First-principles data

When Ta (tantalum) (space group Im-3m) (uniaxial strain ε = +0.8% along [110]) is calculated with EAM (force field), the atomic volume is 18 Å3/atom. In the lab, unstrained Ta (Im-3m) shows a volume of 18.06 Å³/atom (diffraction).